Computed values

Ti2Nb2IrCu (P4/mmm) by hybrid DFT (HSE06) -> formation energy -0.31 eV/atom
MgHfPtZn (P4/nmm) by TM (remark: doubtful: it includes the strain energy of another functional's geometry) -> energy relative to the F-43m order 33.85 meV/atom
WFe2Zn (P4/mmm) by HSE12 -> computed band gap 0.00 eV
Cu3Li (Pm-3m) by SevenNet-0 (machine-learned potential) -> shear modulus (Hill average) 42.41 GPa, Young's modulus (Hill average) 114.2 GPa, elastic constant C11 157.0 GPa, elastic constant C12 107.6 GPa, elastic constant C44 60.89 GPa, Poisson's ratio (Hill average) 0.347
ZrHf2N (P4/nmm) by hybrid DFT (HSE06) -> density of states within about 0.2 eV of the Fermi level 0.399 states/eV per atom, shear modulus (Hill average) 96.90 GPa, Young's modulus (Hill average) 239.8 GPa, elastic constant C11 301.2 GPa, elastic constant C12 72.88 GPa, elastic constant C13 106.7 GPa
V2CrSi6 (C222) by DFT (r2SCAN) -> lattice constant a 4.474 Å, lattice constant b 7.791 Å, lattice constant c 6.301 Å, density 4.875 g/cm³, mean distance to the nearest neighbour 2.456 Å
MgCd2Zn4Te7 (R3m), -0.75% isotropic strain within the (0001) plane by hybrid DFT (HSE06) -> computed band gap 1.77 eV
C24H16S2 (P21), at 1 GPa by HSE06+D3(BJ) (remark: doubtful: the cell isn't fully relaxed) -> volume 9.4 Å³/atom; vs experiment: C24H16S2 (P21) at ambient pressure: volume = 10.48 Å³/atom (293 K, diffraction)
C6H4F8N2O6 (P-1), at 0.5 GPa by rVV10 (remark: doubtful) -> mean electron effective mass 7.04 m_e
NpH3 (P-3m1) by DFT (LDA) -> density of states within about 0.4 eV of the Fermi level 1.240 states/eV per atom
orthorhombic antiperovskite Ca3SiO (Pnma) by hybrid DFT (HSE06) -> lattice constant a 6.655 Å, lattice constant b 9.420 Å, lattice constant c 6.674 Å, density 2.609 g/cm³, mean distance to the nearest neighbour 2.513 Å, shortest distance from Si to its first shell of neighbours 3.104 Å; vs experiment: a = 6.666, b = 9.426, c = 6.676 Å (diffraction, on the paper's own axes)
Cs2CuIrBr6 (Fm-3m), cell parameters taken from Cs2CuIrCl6 by DFT (r2SCAN) -> mean distance to the nearest neighbour 2.684 Å, mean distance from the Br site to its 2 nearest neighbours 2.485 Å
C6H11Cl3O2 (P21/c), at p = 1 GPa by r2SCAN+D3(BJ) -> computed smallest direct gap 6.020 eV
AgAlTiSe4 (I-4) by DFT (PBEsol) -> median energy of the optical transitions 3.204 eV
D019 Fe3Ga, FM configuration by PBEsol+SOC -> net magnetic moment 1.58 μB/atom
Zr2Se3 (R-3) by PET-MAD-S 1.6 (machine-learned potential) -> shear modulus (Hill average) 41.03 GPa, Young's modulus (Hill average) 101.7 GPa, elastic constant C11 109.4 GPa, elastic constant C12 29.55 GPa, elastic constant C13 49.21 GPa, elastic constant C33 113.9 GPa
CoPt5Si3 (I-4m2) by DFT (PBEsol) -> elastic constant C33 388.2 GPa, elastic constant C44 63.87 GPa, Poisson's ratio (Hill average) 0.337, longitudinal speed of sound in a polycrystal 4.938 km/s, transverse speed of sound in a polycrystal 2.451 km/s, elastic Debye temperature 334.8 K
BaSr4Ca4 (I4/mmm) by PBEsol+D3 (remark: doubtful: it includes the strain energy of another functional's geometry) -> formation energy 0.02 eV/atom
K6O2ClBr (Cmmm) by hybrid DFT (HSE06) -> volume 28.0 Å³/atom
Co2Mo2Si3Ge (P4mm) by DFT (r2SCAN) -> lattice constant a 2.909 Å, lattice constant c 11.80 Å, density 7.760 g/cm³, mean distance to the nearest neighbour 2.492 Å
Na5CoSeO2 (P4/mmm) by MS-PBEl -> volume 19.8 Å³/atom
Cd7PbS7Se (R3m) by SevenNet-l3i5 (machine-learned potential) -> volume 27.6 Å³/atom
Mo4Co2NiPt (Pmm2) by DFT (PBEsol) -> computed band gap 0.00 eV
SrAl2O4 (P21) by TM -> computed smallest direct gap 4.229 eV; vs experiment: optical gap = 6.5 eV (onset of fundamental absorption in VUV spectra)
Ti15Al6Bi2As (Fmmm) by DFT (PBEsol) (remark: without LO-TO splitting) -> highest zone-center phonon frequency 335 cm-1
FePt4PdSb (P4/mmm) by DFT (LDA) -> density of states within about 0.4 eV of the Fermi level 0.609 states/eV per atom, largest spin moment on one atom 3.351 μB
CmS2 (P21/m) by hybrid DFT (HSE06) -> largest spin moment on one atom 6.769 μB
V5Te2 (I4/mmm) by HSE06+D3(BJ) -> formation energy -0.20 eV/atom
Hf4Ag3Au5 (I4mm), on the lattice of Ti4Ag3Au5 by DFT (PBEsol) -> density of states within about 0.4 eV of the Fermi level 0.385 states/eV per atom
Zn4MnSe4Te (I-4), cell parameters taken from Cd4MnSe4Te by DFT (r2SCAN) -> elastic constant C44 24.43 GPa, largest spin moment on one atom 4.624 μB, Poisson's ratio (Hill average) 0.159, longitudinal speed of sound in a polycrystal 3.456 km/s, transverse speed of sound in a polycrystal 2.201 km/s, elastic Debye temperature 233.8 K
AgZnGaSe3 (Cm), +0.5% uniaxial strain along [010] by DFT (r2SCAN) -> energy relative to the unstrained cell 0.124 meV/atom, uniaxial stress, positive in tension 0.321 GPa
C9Si7 (P3m1) by SevenNet-l3i5 (machine-learned potential) (remark: without LO-TO splitting) -> highest zone-center phonon frequency 1102 cm-1